DFT results

- cubic Cu (copper) in Fm-3m: LDA lattice constant a 3.524 Å, density 9.642 g/cm³, mean distance to the nearest neighbour 2.492 Å, shortest distance from Cu to its first shell of neighbours 2.492 Å, longest distance from Cu to its first shell of neighbours 2.492 Å [measured: a = 3.615 Å (face-centered cubic, 300 K), density = 8.95 g/cm³ (300 K)]
- AlB2-type titanium diboride in P6/mmm, under biaxial strain of -3% in the (11-20) plane: PBEsol lattice constant a 2.958 Å, lattice constant c 3.091 Å, density 4.836 g/cm³, mean distance to the nearest neighbour 1.895 Å, shortest distance from Ti to its first shell of neighbours 2.287 Å, longest distance from Ti to its first shell of neighbours 2.330 Å [measured: unstrained TiB2 (P6/mmm): density = 4.5 g/cm³ (whisker); unstrained TiB2 (hexagonal, P6/mmm): a = 3, c = 3.2 Å]
- tetragonal AgScRb<sub>2</sub>Br<sub>6</sub> in I4/mmm: PBE lattice constant a 7.815 Å, lattice constant c 11.04 Å, density 3.955 g/cm³, mean distance to the nearest neighbour 2.931 Å
- Mn2HgCd in Fm-3m, -2.4% uniaxial strain along [111]: PBE lattice constant a 6.552 Å, density 9.991 g/cm³, mean distance to the nearest neighbour 2.784 Å, shortest distance from Mn to its first shell of neighbours 2.784 Å, longest distance from Mn to its first shell of neighbours 2.855 Å, mean transverse strain 0.404 %
- cubic Hf3N4 in I-43d: PBE lattice constant a 6.710 Å, density 13.00 g/cm³, mean distance to the nearest neighbour 2.208 Å, shortest distance from N to its first shell of neighbours 2.208 Å, longest distance from N to its first shell of neighbours 2.617 Å [measured: a = 6.702 Å (powder), density = 13.06 g/cm³ (cubic (c-Hf3N4))]
- trigonal PbGe<sub>2</sub>SnTe<sub>5</sub> in P3m1: rev-vdW-DF2 lattice constant a 4.275 Å, lattice constant c 17.22 Å, density 6.760 g/cm³, mean distance to the nearest neighbour 2.968 Å, shortest distance from Pb to its first shell of neighbours 3.036 Å, longest distance from Pb to its first shell of neighbours 3.036 Å
- zincblende mercury oxide: PBE lattice constant a 5.309 Å, density 9.614 g/cm³, mean distance to the nearest neighbour 2.299 Å, shortest distance from Hg to another atom 2.299 Å [measured: HgO (montroydite, Pnma): density = 11.23 g/cm³ (specific gravity)]
- tetragonal Ru<sub>2</sub>ThGe<sub>2</sub> in I4/mmm: r2SCAN lattice constant a 4.287 Å, lattice constant c 9.920 Å, density 10.56 g/cm³, mean distance to the nearest neighbour 2.611 Å
- trigonal Cu<sub>3</sub>CsS<sub>2</sub> in P-3m1, -3% uniaxial deformation along [1-100]: PBE lattice constant a 5.312 Å, lattice constant c 6.821 Å, density 3.783 g/cm³, mean distance to the nearest neighbour 2.417 Å, shortest distance from Cs to its first shell of neighbours 3.611 Å, longest distance from Cs to its first shell of neighbours 3.634 Å
- hexagonal GeSb2Te4 in R-3m: PBE lattice constant a 4.325 Å, lattice constant c 39.41 Å, density 6.449 g/cm³, mean distance to the nearest neighbour 3.022 Å, shortest distance from Ge to its first shell of neighbours 2.988 Å, longest distance from Ge to its first shell of neighbours 2.988 Å [measured: a = 4.25, c = 41 Å (selected-area electron diffraction), density = 6.467 g/cm³ (stable, layered, calculated from lattice parameters)]
- rhombohedral Ga<sub>7</sub>Te<sub>10</sub> in R32: r2SCAN lattice constant a 14.58 Å, lattice constant c 18.03 Å, density 5.294 g/cm³, mean distance to the nearest neighbour 2.606 Å, shortest distance from Te to its first shell of neighbours 2.562 Å, longest distance from Te to its first shell of neighbours 2.686 Å [measured: a = 14.323, c = 17.855 Å (diffraction)]
- rhombohedral boron nitride: rev-vdW-DF2 lattice constant a 2.511 Å, lattice constant c 9.713 Å, density 2.332 g/cm³, mean distance to the nearest neighbour 1.450 Å [measured: a = 2.504, c = 10.01 Å (r-BN), density = 2.25 g/cm³ (rhombohedral)]
- tetragonal Al<sub>2</sub>BiScO<sub>6</sub> in I-42m: LDA lattice constant a 5.141 Å, lattice constant c 7.397 Å, density 6.862 g/cm³, mean distance to the nearest neighbour 1.951 Å, shortest distance from O to its first shell of neighbours 1.849 Å, longest distance from O to its first shell of neighbours 1.888 Å
- monoclinic FeNi in C2/m, -3% uniaxial deformation along [010]: PBE lattice constant a 9.410 Å, lattice constant b 2.433 Å, lattice constant c 4.433 Å, density 8.497 g/cm³, mean distance to the nearest neighbour 2.433 Å, shortest distance from Fe to its first shell of neighbours 2.433 Å [measured: unstrained FeNi (tetrataenite, P4/mmm): density = 8.28 g/cm³]
- BaPbTi2O6 in Pmm2, +1.5% biaxial strain in the (100) plane: PBE lattice constant a 3.856 Å, lattice constant b 7.901 Å, lattice constant c 4.676 Å, density 6.251 g/cm³, mean distance to the nearest neighbour 2.021 Å, shortest distance from Ti to its first shell of neighbours 1.752 Å
- zincblende aluminium arsenide: LDA lattice constant a 5.645 Å, density 3.763 g/cm³, mean distance to the nearest neighbour 2.444 Å, shortest distance from Al to another atom 2.444 Å [measured: a = 5.662 Å (sphalerite, 298 K), density = 3.76 g/cm³ (cubic, 300 K)]
- rhombohedral Cu<sub>3</sub>Pd<sub>3</sub>Ge<sub>2</sub> in R-3m, 4 GPa: r2SCAN lattice constant a 4.182 Å, lattice constant c 21.12 Å, density 10.20 g/cm³, mean distance to the nearest neighbour 2.539 Å, mean distance from the Ge site to its 14 nearest neighbours 2.761 Å
- TmFe5Ge in Pnma: PBE lattice constant a 7.888 Å, lattice constant b 4.884 Å, lattice constant c 9.993 Å
- Co4HfZrSi4 in C2/m, -1.6% biaxial strain in the (001) plane: PBEsol lattice constant a 10.11 Å, lattice constant b 3.645 Å, lattice constant c 7.481 Å, density 7.958 g/cm³, mean distance to the nearest neighbour 2.328 Å, shortest distance from Hf to its first shell of neighbours 2.836 Å
- rhombohedral SnPbSeTe in R3m, 1 GPa: PBEsol lattice constant a 4.352 Å, lattice constant c 21.30 Å, density 7.592 g/cm³, mean distance to the nearest neighbour 3.026 Å, shortest distance from Pb to its first shell of neighbours 3.056 Å, longest distance from Pb to its first shell of neighbours 3.173 Å
- trigonal ordered W<sub>0.5</sub>Mo<sub>0.5</sub>STe in P3m1, 4 GPa: rev-vdW-DF2 lattice constant a 3.304 Å, lattice constant c 12.72 Å, density 8.275 g/cm³, mean distance to the nearest neighbour 2.516 Å, shortest distance from W to its first shell of neighbours 2.423 Å, longest distance from W to its first shell of neighbours 2.710 Å
- trigonal ordered ZnSe<sub>0.5</sub>Te<sub>0.5</sub> in P3m1, under biaxial strain of -0.5% in the (11-20) plane: PBEsol lattice constant a 4.116 Å, lattice constant c 6.749 Å, density 5.632 g/cm³, mean distance to the nearest neighbour 2.481 Å, shortest distance from Zn to its first shell of neighbours 2.432 Å, longest distance from Zn to its first shell of neighbours 2.616 Å
- Pt6Si5 in P21/m, -1% uniaxial strain along [010]: r2SCAN lattice constant a 6.211 Å, lattice constant b 3.494 Å, lattice constant c 15.51 Å, density 12.96 g/cm³, mean distance to the nearest neighbour 2.398 Å, shortest distance from Pt to its first shell of neighbours 2.338 Å [measured: unstrained Pt6Si5 (P21/m): density = 13.373 g/cm³ (X-ray)]
- cubic AgW in Pm-3m: PBEsol lattice constant a 3.175 Å, density 15.13 g/cm³, mean distance to the nearest neighbour 2.750 Å